We ran DFT (r2SCAN) on Zr3Fe2Cu in P4/mmm and found that its DOS within ~0.2 eV of E_F is 0.551 states/eV per atom.
When GaNi4Ta(100) surface in C2/m (6.4 Å film) is calculated with HISS, the DOS within ~0.2 eV of E_F is 0.364 states/eV per atom.
When Rh3Ru(100) surface in I4/mmm (5.7 Å film) is calculated with DFT (PBEsol) (remark: doubtful), the DOS within ~0.2 eV of E_F is 1.467 states/eV per atom.
We ran r2SCAN+SOC on CaGePt(001) surface in P2_1/c (13.9 Å film) and found that its DOS within ~0.2 eV of E_F is 0.470 states/eV per atom.
When Co2Cr(001) surface in Cmcm (9.8 Å film) is calculated with DFT (PBEsol) (remark: doubtful), the DOS within ~0.2 eV of E_F is 1.271 states/eV per atom, the spin polarization near the Fermi level is -18.48 % and the maximum site-projected spin moment is 1.018 μB.
When the (101) surface of BaYCo4P4 in P4/mmm (14.1 Å film) is calculated with DFT (r2SCAN), the DOS within ~0.2 eV of E_F is 0.542 states/eV per atom.
We ran HISS on Fe8Si(101) surface in I4/mmm (9.3 Å film) and found that its DOS within ~0.2 eV of E_F is 0.280 states/eV per atom, its spin polarization near the Fermi level is -10.85 % and its maximum site-projected spin moment is 3.184 μB.
When SiW(110) surface in P4/nmm (11.2 Å film) is calculated with HISS, the DOS within ~0.2 eV of E_F is 0.277 states/eV per atom.
When AgSnBi in R-3m is calculated with N12, the DOS within ~0.2 eV of E_F is 0.303 states/eV per atom.
We ran DFT (PBEsol) on the (110) surface of W2MoCo3 in Pmm2 (4.3 Å film) and found that its DOS within ~0.2 eV of E_F is 1.192 states/eV per atom.
We ran vdW-DF3-opt2 on a freestanding sheet of CSe3Ta3 in R-3 (1 layer) (remark: doubtful: the average over energy may be far from the value at the Fermi level itself, and can even change the other way) and found that its DOS within ~0.2 eV of E_F is 0.351 states/eV per atom.
We ran PBEsol+SOC on Mn3Sn in P63/mmc and found that its DOS within ~0.2 eV of E_F is 1.071 states/eV per atom, its maximum site-projected spin moment is 1.638 μB and its max. abs. orbital moment on a single atom is 0.020 μB. As measured, Mn3Sn (P63/mmc) has an ordered moment of 3 μB (for Mn, by neutron diffraction).
When the (101) surface of NbRh in P4/mmm (9.1 Å film) is calculated with TM, the DOS within ~0.2 eV of E_F is 0.968 states/eV per atom.
We ran DFT (r2SCAN) on Nb4Sn3 in I4/mmm and found that its DOS within ~0.2 eV of E_F is 0.613 states/eV per atom.
We ran DFT (r2SCAN) on the (10-10) surface of Ca2Ag6Zn in P-3m1 (10.1 Å film) (remark: doubtful) and found that its DOS within ~0.2 eV of E_F is 0.392 states/eV per atom.
When B2Fe2La3N3(100) surface in I4/mmm (7.3 Å film) is calculated with DFT (PBEsol), the DOS within ~0.2 eV of E_F is 0.491 states/eV per atom, the spin polarization near the Fermi level is -31.97 % and the maximum site-projected spin moment is 2.119 μB.
We ran DFT (PBEsol) on Cr4N in Fdd2 and found that its DOS within ~0.2 eV of E_F is 1.071 states/eV per atom, its shear modulus (VRH average) is 114.5 GPa, its VRH-averaged elastic modulus E is 303.5 GPa, its Poisson's ratio ν_H in the Hill approximation is 0.325, its polycrystalline longitudinal sound velocity is 7.814 km s⁻¹ and its v_t (polycrystal) is 3.981 km s⁻¹.
We ran r2SCAN+rVV10 on NiTi(001) surface in Pnma (10.1 Å film) and found that its DOS within ~0.2 eV of E_F is 0.986 states/eV per atom.
We ran r2SCAN+SOC on ordered W0.5Mo0.5 in Fd-3m (remark: doubtful) and found that its DOS within ~0.2 eV of E_F is 0.432 states/eV per atom and its average band velocity magnitude at E_F is 5.395 10⁵ m/s.
We ran PBEsol+U on CoNdSb2 in P4/nmm and found that its DOS within ~0.2 eV of E_F is 0.568 states/eV per atom, its spin polarization near the Fermi level is 14.86 % and its maximum site-projected spin moment is 3.023 μB.
When NiPt6Zn2(001) surface in Fmmm (11.7 Å film) is calculated with DFT (PBEsol), the DOS within ~0.2 eV of E_F is 0.967 states/eV per atom.
When BaRh2Zn(11-20) surface in R3m (4.4 Å film) is calculated with rev-vdW-DF2, the DOS within ~0.2 eV of E_F is 1.081 states/eV per atom.
When CoRh in I4_1/amd is calculated with DFT (r2SCAN), the DOS within ~0.2 eV of E_F is 0.777 states/eV per atom, the average band velocity magnitude at E_F is 3.623 10⁵ m/s, the spin polarization near the Fermi level is -55.51 % and the maximum site-projected spin moment is 2.190 μB.
We ran DFT (r2SCAN) on Mg3Rh2Y3Zn in P-62m and found that its DOS within ~0.2 eV of E_F is 0.592 states/eV per atom.
We ran r2SCAN+SOC on Pd2Sn2Y(100) surface in P4/nmm (6.6 Å film) and found that its DOS within ~0.2 eV of E_F is 0.598 states/eV per atom.
When a (100) film of Sc2ZrIn (about 13 Å thick ({110} on the underlying tetragonal axes)) is calculated with DFT (r2SCAN), the DOS within ~0.2 eV of E_F is 1.430 states/eV per atom.
When a thin film exposing the (0001) face of Co2Ir2Ru (about 10 Å thick (on the ordered crystal's own axes), with Ag for the outermost Ir) is calculated with DFT (LDA), the DOS within ~0.2 eV of E_F is 1.049 states/eV per atom, the spin polarization near the Fermi level is -29.54 % and the maximum site-projected spin moment is 1.076 μB.
We ran DFT (r2SCAN) on Nb4W3(010) surface in Cm (6.4 Å film) and found that its DOS within ~0.2 eV of E_F is 1.109 states/eV per atom.
We ran hybrid DFT (HSE06) on AgCu6(100) surface in Immm (5.3 Å film) and found that its DOS within ~0.2 eV of E_F is 0.287 states/eV per atom.
We ran DFT (LDA) on the (11-20) surface of Zr4AlC2Sb in P-6m2 (8.3 Å film) and found that its DOS within ~0.2 eV of E_F is 0.530 states/eV per atom.
We ran DFT (PBEsol) on the (001) surface of Ca4IrCu in C2/c (10.6 Å film) and found that its DOS within ~0.2 eV of E_F is 0.666 states/eV per atom.
When AuPd4W(110) surface in Pmmm (6.8 Å film) is calculated with DFT (r2SCAN), the DOS within ~0.2 eV of E_F is 0.573 states/eV per atom.